tetragonal CdBeTe2 (I-42d); DFT (r2SCAN); volume: 28 Å³/atom
hexagonal Ba2NiSi (P-6m2); DFT (r2SCAN); density: 5.03 g/cm³; cohesive energy: 3.66 eV/atom; states at Fermi level: 0.741 per eV per atom
monoclinic YO(OH) (P2_1/m); DFT (r2SCAN); density: 4.58 g/cm³; energy above competing phases: -25 meV/atom; cohesive energy: 5.90 eV/atom
Ir Σ5(210) with Zr; our DFT code (PBE); work of separation: 4.72 J/m²; segregation energy: -1.02 eV per solute; embrittling potency: -0.230 eV per solute; segregation energy of the least bound solute: -1.02 eV
⅔ H + ⅓ I on Si(111); DFT-PBEsol; grafting energy: -0.268 eV per site
TiN: the TiN(001) surface with 1 N, 1 O and 2 H added, structure fd4a4c; our DFT code (PBEsol); energy from the start: -0.24 eV
WC-type ZrTe, (10-10) surface; r2SCAN+rVV10; surface energy: 1.5 J/m2
rhombohedral Ti2WB6 (R3m); DFT (r2SCAN); density: 7.11 g/cm³; energy above competing phases: 97 meV/atom; cohesive energy: 6.81 eV/atom; states at Fermi level: 0.14 per eV per atom
orthorhombic YF3 (Pnma); PBEsol, at the ground state's structure; estimated depth of Ce³⁺'s 5d level below the conduction band: 1.07 eV
chalcopyrite ZnSiP2 (I-42d); rev-vdW-DF2; density: 3.38 g/cm³; energy above competing phases: -141 meV/atom; vs experimental value: density 3.39 g/cm³ (X-ray)
tetragonal Tl2MgBr4 (I4/mmm); DFT (r2SCAN); calculated band gap: 3.5 eV
KAl2SbO6 (C2/m); DFT (r2SCAN); energy of formation: -2.5 eV/atom
trigonal HgSnCl6 (P312), (0001) surface; r2SCAN+rVV10; ionization energy: 7.9 eV
trigonal Zn2SbI (P-3m1); r2SCAN+D4; energy of formation: -0.2 eV/atom
niobium-doped WSe2 with a dopant concentration of 10^20.65 cm⁻³, annealed at 775 °C after growth at 1100 °C, an anion share of 0.65 and a hydrogen partial pressure of 10^−3 bar; our DFT code (r2SCAN); log10 of the holes per cm³: 20.65; acceptor level: 0.0823 eV; log10 of the solubility per cm³: 21.08; supersaturation: -0.297 eV
Cu on Rh(100), at 410 K and 0.05 ML/s; VASP (PBE); terrace barrier: 0.561 eV; descent barrier: 0.402 eV; log10 of the islands per cm²: 11.93; seed left bare at 1 ML: 8.27 %; atoms swapped into the seed: 0.0 %
α-Al2O3; r2SCAN+rVV10; energy of formation: -3.4 eV/atom; vs experimental value: formation enthalpy -1675 kJ/mol (298.15 K)
orthorhombic KHF2 (Pnnm); DFT (r2SCAN); density: 2.02 g/cm³; energy above competing phases: 16 meV/atom; cohesive energy: 3.65 eV/atom; vs experimental value: KHF2 (α, I4/mcm): density 2.37 g/cm³ (relative density)
monoclinic YNb2N4 (C2/m); PET-OMat, on slabs that it relaxed and DFT didn't; mean surface energy of the equilibrium shape, from slabs that a learned potential alone relaxed: 0.84 J/m²; share of the equilibrium shape on its main form of face, from slabs that a learned potential alone relaxed: 53 %; flatness of the equilibrium shape, from slabs that a learned potential alone relaxed: 1.2; elongation of the equilibrium shape, from slabs that a learned potential alone relaxed: 1; sphericity of the equilibrium shape, from slabs that a learned potential alone relaxed: 0.84
tetragonal Tl2Zn3Ga4S12 (I-4); r2SCAN+rVV10; volume: 22 Å³/atom
trigonal EuSn2Sb2 (P-3m1); r2SCAN+rVV10 (remark: the magnetic order is undecided); largest atomic moment: 6.90 μB; magnetisation: 0.00 T; size of the spin polarisation at Fermi level: 0.0 %; lead of parallel spins over the best other order: -1 meV per magnetic atom
tetragonal KAg2Si2 (I4/mmm), (112) surface; DFT-PBE; surface energy: 0.4 J/m2
orthorhombic Ni7Cd2B7 (Cmcm), compare: mixture; DFT (LDA); volume in LDA: 9.06 Å³ per atom; formation energy in LDA: -0.244 eV per atom
orthorhombic Ca2CuSi (Amm2); DFT (r2SCAN); net moment: 0.0 μB/atom
AlB2-type ZrB2, (20-21) surface; r2SCAN+rVV10; surface energy: 3.8 J/m2
orthorhombic SrNiGe (Pnma), (100) surface, NSP calculation; DFT (r2SCAN); work function: 3.0 eV
MoSe2, doped with 10^18 cm⁻³ As, grown at 1100 °C with anion share 0.1; VASP (PBEsol with hybrid band edges); log10 of the holes per cm³: 16.70; acceptor level: 0.225 eV; log10 of the solubility per cm³: 19.52; supersaturation: -0.516 eV
BaCdO2 (Pnma); r2SCAN+rVV10; density: 7.02 g/cm³; energy above competing phases: -21 meV/atom; cohesive energy: 4.43 eV/atom
tetragonal YBi2O4I (P4/mmm); hybrid DFT (HSE06); calculated band gap: 2.2 eV
monoclinic BiBr3 (C2/m); HSE06+D3; energy of formation: -0.8 eV/atom; vs experimental value: BiBr3 (P21/c): formation enthalpy -271.96 kJ/mol (298 K)
tetragonal Cs3BeF5 (I4/mcm); hybrid DFT (HSE06); calculated least direct gap: 8.04 eV
H3CO–Si(O)(O)–Si–OH surface dimer under +2% strain; DFT-PBE; strain and crowding energy: 0.64 eV per dimer; ionisation energy: 4.01 eV